## FeCo3Pd3 (space group Cm)
DFT (PBEsol) results
DOS within ~0.2 eV of EF: 0.934 states/eV per atom
spin polarisation in the vicinity of the Fermi level: -68.59 %
largest atomic spin magnetic moment: 2.867 μB

## Au1 F6 Mn1 (space group R3̄)
TM results
net magnetic moment μ: 0.25 μB per atom

## indium(III) telluride (In₂Te₃) (space group Fdd2), lattice parameters set to Sb₂Te₃ values
r2SCAN meta-GGA results
calculated band gap Eg: 0.00 eV
experimental value: unstrained In2Te3 (F-43m): band gap 1.0 eV (298 K)

## In1 O8 Sc1 Se2 (space group P3̄m1)
mTASK results
me*: 1.00 m₀

## lutetium sulfide (Lu₂S₃) (space group R3̄m)
HSE06+D3 results
V/N: 25.5 Å3/atom

## Al2 C1 Ir1 Ni4 Ru1 (space group P4/mmm), +3.6% uniaxial strain parallel to [110]
DFT-LDA results
DOS within ~0.4 eV of EF: 0.641 states/eV per atom

## CoAl2SO8 (space group Cmmm), +0.8% biaxial strain in the (001) plane
DFT (PBEsol) results
V/N: 8.6 Å3/atom

## As1 Ba2 F2 Hg2 Sb1 (space group P4mm)
PET-MAD-S 1.6 (machine-learned potential) results
remark: doubtful: the cell is unstable against strain in DFT
single-crystal elastic constant C44: 20.12 GPa
ν (Hill average): 0.316
longitudinal sound speed in the polycrystalline material: 2.842 km s⁻¹
speed of sound (shear waves, polycrystal): 1.473 km s⁻¹
θD from the mean sound velocity: 168.1 K

## Cu1 In2 Na1 Se4 (space group Fmm2)
HSE06 hybrid DFT results
calculated band gap Eg: 1.09 eV

## Ge1 Pd2 Si1 Ti2 (space group Pmc2₁)
DFT (PBEsol) results
calculated band gap Eg: 0.00 eV

## neptunium (Np) (space group P4/nmm), +3% (001) biaxial strain
DFT (PBEsol) results
DOS within ~0.2 eV of EF: 2.653 states/eV per atom
average vF: 1.793 10⁵ m/s
average in-plane normal stress (+ tensile, − compressive): 11.48 GPa

## Al5Cd (space group Pmma)
WC results
DOS within ~0.4 eV of EF: 0.382 states/eV per atom

## Cr1 Mo5 Ta6 (space group Immm), +3% (010) biaxial strain
CHGNet 0.3.0 (machine-learned potential) results
strain energy per atom: 12.78 meV atom⁻¹
average in-plane normal stress (+ tensile, − compressive): 3.961 GPa

## Nb2 Ni1 Pt1 (space group P2/m), -0.75% (001) biaxial strain
CHGNet 0.3.0 (machine-learned potential) results
strain energy per atom: 0.026 meV atom⁻¹
average in-plane normal stress (+ tensile, − compressive): -0.160 GPa

## Cs1 O8 Sc1 Se2 (space group P3̄m1)
HSE06 hybrid DFT results
unit-cell edge length a: 5.528 Å
c-axis length: 8.785 Å
density: 3.312 g/cm3
mean nearest-neighbour (NN) spacing: 1.807 Å

## Nb4 O5 (space group P4₂/nmc)
DFT (PBEsol) results
DOS within ~0.4 eV of EF: 0.311 states/eV per atom

## Ba2SnSb2 (space group Immm)
DFT (PBEsol) results
DOS within ~0.2 eV of EF: 0.453 states/eV per atom

## Ag5 Ba1 (space group P6/mmm)
PET-OMat-S (machine-learned potential) results
V/N: 23.5 Å3/atom
experimental value: volume 22.42 Å³/atom (diffraction)

## Ca1 Pd1 Sn1 (space group P2₁/c)
DFT (PBEsol) results
DOS within ~0.4 eV of EF: 0.425 states/eV per atom
Voigt–Reuss–Hill shear modulus: 15.43 GPa
E_Hill: 42.25 GPa
ν (Hill average): 0.369
longitudinal sound speed in the polycrystalline material: 3.437 km s⁻¹
speed of sound (shear waves, polycrystal): 1.564 km s⁻¹

## F6 Mo1 Pb1 (space group I4/m)
HSEsol results
largest atomic spin magnetic moment: 1.273 μB

## molybdenum ditelluride (MoTe₂) (space group C2/m)
mBEEF results
DOS within ~0.2 eV of EF: 0.224 states/eV per atom

## La3Ru2Sn3 (space group C2/m)
r2SCAN+SOC results
V/N: 26.1 Å3/atom

## C6 N12 O16 (space group P2₁/c), pressure: 2 GPa
PET-OMAD-S+D3(BJ) (machine-learned potential) results
V/N: 10.7 Å3/atom
experimental value: C6 N12 O16 (P21/c) at ambient pressure: volume 12.14 Å³/atom (298 K, diffraction)

## As1 Ga2 In1 N1 P1 (space group Pm)
r2SCAN meta-GGA results
R at 589 nm: 28.70 %
refractive index n (λ = 589 nm): 3.266
refractive index n (λ = 193 nm): 1.721
optical extinction coefficient at a wavelength of 193 nm: 2.453